Simulation summary

GdThSi₄ (P6/mmm, #191) by DFT (r2SCAN) => largest atomic moment 7.05 μB, magnetisation 0.00 T, size of the spin polarisation at Fermi level 0.0 %, lead of parallel spins over the best other order -5 meV per magnetic atom
RbCoSn₃ (P6₃/mmc, #194) by r2SCAN+rVV10 (remark: the magnetic order is undecided) => largest atomic moment 1.08 μB, magnetisation 0.00 T, size of the spin polarisation at Fermi level 0.0 %, lead of parallel spins over the best other order -1 meV per magnetic atom
EuCuBeSi₂ (I-4m2, #119) by DFT-PBE => largest atomic moment 6.60 μB, magnetisation 0.99 T, size of the spin polarisation at Fermi level 62 %, lead of parallel spins over the best other order 2 meV per magnetic atom
HgBeCrF4 (P4/n) by r2SCAN+U => largest atomic moment 2.94 μB, magnetisation 0.00 T, lead of parallel spins over the best other order -85 meV per magnetic atom
Cs₃MnO₂(SeO₃) (P-1, #2) by PBE+U => largest atomic moment 3.15 μB, magnetisation 0.00 T, lead of parallel spins over the best other order -23 meV per magnetic atom
Na₂CrF₄ (P2₁/c, #14) by DFT-PBE => largest atomic moment 2.99 μB, magnetisation 0.00 T, lead of parallel spins over the best other order -15 meV per magnetic atom
Cs₃V₇O₁₆ (R3m, #160) by r2SCAN+U => largest atomic moment 1.26 μB, magnetisation 0.14 T, lead of parallel spins over the best other order 8 meV per magnetic atom
AgMn2FeSe4 (Pmn21) by DFT (r2SCAN) => largest atomic moment 4.19 μB, magnetisation 0.30 T, lead of parallel spins over the best other order -284 meV per magnetic atom
Lu3Fe2Si3 (Cmcm) by DFT (r2SCAN) => largest atomic moment 2.04 μB, magnetisation 0.00 T, size of the spin polarisation at Fermi level 0.0 %, lead of parallel spins over the best other order -93 meV per magnetic atom
CrF₄ (I4₁md, #109) by DFT (r2SCAN) => largest atomic moment 1.53 μB, magnetisation 0.00 T, lead of parallel spins over the best other order -16 meV per magnetic atom
KCuF₃ (Pm-3m, #221) by DFT (r2SCAN) => largest atomic moment 0.77 μB, magnetisation 0.18 T, size of the spin polarisation at Fermi level 100 %, lead of parallel spins over the best other order 21 meV per magnetic atom [lab value: KCuF3 (I4/mcm): ordered moment 0.49 μB (for Cu)]
CoF₃ (P4₂/mnm, #136) by r2SCAN+U => largest atomic moment 3.09 μB, magnetisation 0.00 T, lead of parallel spins over the best other order -82.9 meV per magnetic atom [lab value: CoF3 (R-3c): ordered moment 4.4 μB (for Co, 4.2 K)]
CdFeF5 (C2/c) by r2SCAN+U => largest atomic moment 4.05 μB, magnetisation 0.00 T, lead of parallel spins over the best other order -39 meV per magnetic atom
K₂NiIO₆ (P1, #1) by r2SCAN+U (remark: the magnetic order is undecided) => largest atomic moment 1.10 μB, magnetisation 0.08 T, lead of parallel spins over the best other order 0.0 meV per magnetic atom
Ni₉O₈F₂ (C2/m, #12) by r2SCAN+U (remark: the magnetic order is undecided) => largest atomic moment 1.68 μB, magnetisation 0.00 T, lead of parallel spins over the best other order -90 meV per magnetic atom
Mn₄FeIr₃ (P4/mmm, #123) by DFT (r2SCAN) (remark: the magnetic order is undecided) => largest atomic moment 3.57 μB, magnetisation 0.29 T, size of the spin polarisation at Fermi level 24 %, lead of parallel spins over the best other order -201 meV per magnetic atom
LiV₂O₂F (I4/mmm, #139) by r2SCAN+rVV10 => largest atomic moment 2.06 μB, magnetisation 0.00 T, lead of parallel spins over the best other order -375 meV per magnetic atom
Ag₂FeO₃ (C2, #5) by DFT (r2SCAN) => largest atomic moment 3.80 μB, magnetisation 0.61 T, size of the spin polarisation at Fermi level 45 %
Sr₃Fe₃O₈ (Pmmm, #47) by DFT (r2SCAN) => largest atomic moment 3.36 μB, magnetisation 0.00 T, size of the spin polarisation at Fermi level 0.0 %, lead of parallel spins over the best other order -60 meV per magnetic atom
NaCuMn2F8 (P2) by DFT (r2SCAN) => largest atomic moment 4.06 μB, magnetisation 0.64 T, lead of parallel spins over the best other order -58 meV per magnetic atom
Li₄Eu₂InSb (R-3m, #166) by DFT (r2SCAN) => largest atomic moment 6.91 μB, magnetisation 0.00 T, size of the spin polarisation at Fermi level 0.0 %, lead of parallel spins over the best other order -26 meV per magnetic atom
half-Heusler TiRuSb by DFT (r2SCAN) => largest atomic moment 0.54 μB, magnetisation 0.17 T, size of the spin polarisation at Fermi level 47 %, lead of parallel spins over the best other order 16 meV per magnetic atom
DyMnO3 (Pnma) by r2SCAN+U (remark: 4f moments left out) => largest atomic moment 3.34 μB, magnetisation 0.82 T, lead of parallel spins over the best other order 4 meV per magnetic atom
CuMnFeTe₃ (Imm2, #44) by DFT (r2SCAN) => largest atomic moment 4.27 μB, magnetisation 0.00 T, lead of parallel spins over the best other order -132 meV per magnetic atom